Al substituting for Ge (next to 2 S and 1 Se) in a sheet of Ge2SSe (6.25% Al) was studied in LAK (remark: doubtful), where its WF equals 3.90 eV. Within GW (G₀W₀@PBEsol), ordered AlAs0.75P0.25 in P-43m is found to have a computed electronic band gap of 1.87 eV. lanthanum yttrium oxide(001) in C2/m (5.7 Å thin film) was studied in HSE06, where its ionisation energy equals 5.75 eV. A (111) thin film of Fe3Pt (thickness t ≈ 9 Å) was studied in PBEsol, where its WF equals 4.95 eV. Within PBEsol, the (11-20) surface of Pb2SSe in P3m1 (7.6 Å film) is found to have a mean nearest-neighbor separation of 2.731 Å, a film thickness (nucleus to nucleus) of 5.096 Å and a separation of the closest pair of atoms of 2.657 Å. CuAl4 in C2/m was studied in EAM (force field), where its atomic volume equals 14.4 Å3/atom. Cd3AlGaSnO8 in Cm was studied in PBE, where its crystallographic density Dx equals 6.181 g/cc, its mean nearest-neighbor separation equals 2.024 Å, its unit-cell parameter a equals 18.34 Å, its b-axis length equals 3.370 Å, its unit cell dimension c equals 5.963 Å and its conventional unit cell angle β equals 97.18 deg. Within PBEsol, the point defect Zn_{Tl} in NaTlIn2C2 in P-6m2 (substituted fraction x = 1/4) is found to have a substitutional energy of 0.97 eV. Within HSEsol, Sc2GeHfO7(010) in Cm (8.8 Å thin film) is found to have a computed smallest valence-to-conduction band gap at the same k-point of 5.569 eV. Within LDA, a sheet of FeNiI4 in P21/m (1 layer) is found to have a net magnetic moment μ of 1.00 μB/atom. Within PET-OMat-S (machine-learned potential), cobalt distannide in I4/mcm is found to have an atomic volume of 18.6 Å3/atom. In experiments on CoSn2 (I4/mcm), the volume is 18.42 Å³/atom (diffraction). Within PET-OMat-S (machine-learned potential), CrFe4B2Si in I4/mcm is found to have an atomic volume of 9.8 Å3/atom. A neutral Se-on-Te antisite in NbSeTe in P-6m2 (24-atom cell) was studied in PBE+D3(BJ), where its average nearest-neighbor outward relaxation at the defect site equals -0.038 Å and its largest displacement of a host atom equals 0.038 Å. tetragonal zirconia(101) (8.8 Å thin film) was studied in HSE06, where its computed electronic band gap equals 5.31 eV. When bulk ZrO2 (tetragonal, P42/nmc) is measured, the band gap is 5.8 eV. The point defect P_{C} in Zr4Al2CN in P-3m1 (substituted fraction x = 1/4) was studied in optB88-vdW (remark: doubtful: it includes the strain energy of another functional's geometry), where its substitutional energy equals 0.48 eV. A sheet of GaAlTe2 in P3m1 (2 layers) was studied in PBE+D3(BJ), where its cleavage energy equals 0.29 J/m2.